Crystal; Space group; Theory; Result
uranium nickel phosphide UNi₄P₂; P4₂/mnm; the Hubbard-I limit (on PBEsol, with multiplets scaled as the lanthanides' are); "valence of the f ion in the Hubbard-I limit 4; valence-band-to-f charge-transfer energy in the Hubbard-I approximation 0.7 eV"
europium zinc silicide EuZnSi; P6₃/mmc; the Hubbard-I limit (on PBEsol, with multiplets scaled to measurement); valence of the f ion in the Hubbard-I limit 2
intermetallic SmTlPb₂; P4/mmm; the Hubbard-I limit (on PBEsol, with multiplets scaled to measurement); "valence of the f ion in the Hubbard-I limit 3; valence-band-to-f charge-transfer energy in the Hubbard-I approximation 0.5 eV"
intermetallic U₃NiRu₂Al₃; P6̄2m; the Hubbard-I limit (on PBEsol, with multiplets scaled as the lanthanides' are); "valence of the f ion in the Hubbard-I limit 4; valence-band-to-f charge-transfer energy in the Hubbard-I approximation 0.7 eV"
Cs2NaCeI6; Fm-3m; the Hubbard-I limit (on PBEsol, with multiplets scaled to measurement); "valence of the f ion in the Hubbard-I limit 3; valence-band-to-f charge-transfer energy in the Hubbard-I approximation 4.6 eV"
intermetallic SmPd₆In; I4/mmm; the Hubbard-I limit (on PBEsol, with multiplets scaled to measurement); "valence of the f ion in the Hubbard-I limit 3; valence-band-to-f charge-transfer energy in the Hubbard-I approximation 2.0 eV"
samarium bismuth oxide SmBiO; P4/nmm; the Hubbard-I limit (on PBEsol, with multiplets scaled to measurement); "valence of the f ion in the Hubbard-I limit 3; valence-band-to-f charge-transfer energy in the Hubbard-I approximation 2.3 eV"
rubidium samarium telluride RbSmTe₂; R3̄m; the Hubbard-I limit (on PBEsol, with multiplets scaled to measurement); "valence of the f ion in the Hubbard-I limit 3; valence-band-to-f charge-transfer energy in the Hubbard-I approximation 1.6 eV"